Calculated properties

rSCAN run on SnPtSe4, sheet, same cell size and shape as SnPtS4 finished: electron affinity = 4.66 eV
Tersoff (force field) run on GeSi2 in C2/m, No. 12 finished: volume = 20.9 Å³ per atom
revPBE run on ZrNb2N3 in P4/mmm finished: density of states within about 0.4 eV of the Fermi level = 0.458 states/eV per atom
DFT-PBEsol run on 4H-Ge in P63/mmc, started as P63/mmc finished: volume = 23.0 Å³ per atom [experiment: Ge (Fd-3m): volume = 22.64 Å³/atom (298 K, diffraction)]
MACE-MPA-0 (machine-learned potential) run on PtNi7Si8 in Cm, No. 8 finished: bulk modulus = 165 GPa
DFT-PBEsol run on ordered Mg0.5Hg0.5Br2, sheet finished: ionization potential = 6.88 eV
SevenNet-l3i5 (machine-learned potential) run on SrBaZr2O6 in Pmm2 finished: bulk modulus = 141 GPa
DFT-PBEsol run on bridgmanite (magnesium metasilicate) finished: energy of formation = -2.79 eV per atom [experiment: formation enthalpy = -3.0206 eV/atom (Mg-perovskite, 298 K)]
DFT-PBE run on TiSi2TaC4 in P3m1, No. 156, -1.6% (11-20) biaxial strain finished: strain normal to the (11-20) plane = 1.073 %
DFT-PBE run on Pt2CoNiSi8 in R3m, No. 160 finished: energy of formation = -0.41 eV per atom
PET-OMat-S+D3(BJ) (machine-learned potential) run on CdHg4Te5 in I-4m2 finished: elastic constant C44 = 20.60 GPa, Poisson's ratio (Hill average) = 0.347, longitudinal speed of sound in a polycrystal = 2.840 km/s, transverse speed of sound in a polycrystal = 1.376 km/s, elastic Debye temperature = 140.6 K
DFT-PBEsol run on HgZnGaAs2 in P2/m, No. 10 (remark: doubtful: it includes the strain energy of another functional's geometry) finished: energy of formation = 0.16 eV per atom
r²SCAN+rVV10 run on ordered MoVS3.5Se0.5 in Pm, No. 6 finished: density of states within about 0.4 eV of the Fermi level = 0.181 states/eV per atom, spin polarisation near the Fermi level = -38.94 %, largest spin moment on one atom = 0.968 μB
Stillinger-Weber (force field) run on ZnTe in F-43m, -1.2% biaxial strain in the (001) plane finished: energy relative to the unstrained cell = 1.765 meV/atom, mean in-plane stress, positive in tension = -0.838 GPa
PET-OMat-S+D3(BJ) (machine-learned potential) run on Al2NP in R3m, +2% biaxial strain in the (11-20) plane finished: volume = 15.2 Å³ per atom
DFT-PBE run on RhNiAl2 in P4/mmm, No. 123, uniaxially strained by +2.4% along [001] finished: volume = 12.9 Å³ per atom
hybrid DFT (HSE06) run on ZnGeN2 (zinc germanium nitride) in P3m1, No. 156, +2.25% (0001) biaxial strain finished: calculated band gap = 0.29 eV [experiment: unstrained ZnGeN2 (Pna21): band gap = 3.4 eV (photoluminescence)]
DFT (LDA) run on ScCd3C in Pm-3m, No. 221 finished: density of states within about 0.2 eV of the Fermi level = 0.437 states/eV per atom
DFT-PBE run on Cr5Te8 in C2/m, No. 12, +2% biaxial (001) strain at constant perpendicular cell length finished: net moment = 0.65 μB per atom [experiment: unstrained CrTe1.6 (alloy, C2/m): saturation moment per atom = 0.9231 μB (saturation magnetization)]
PBE+U run on Gd2TlP2 in Cmc2_1, No. 36 finished: volume = 24.4 Å³ per atom
PBE+D3(BJ) run on ordered SnS1.5Se0.5 in P2/m, No. 10 finished: calculated band gap = 0.98 eV
DFT (LDA) run on Mg3Cd5O8 in Pm (remark: doubtful: the gap is so narrow that the bands may be inverted) finished: hole mass (harmonic mean over directions) = 0.432 m_e
HSE06@PBE run on NaInI2O6 in Pc, No. 7, +1.5% (001) biaxial strain finished: calculated smallest direct gap = 1.870 eV
MACE-MPA-0 (machine-learned potential) run on ordered Cd0.5Zn0.5S0.5Se0.5 in R3m, No. 160 finished: energy of formation = -0.69 eV per atom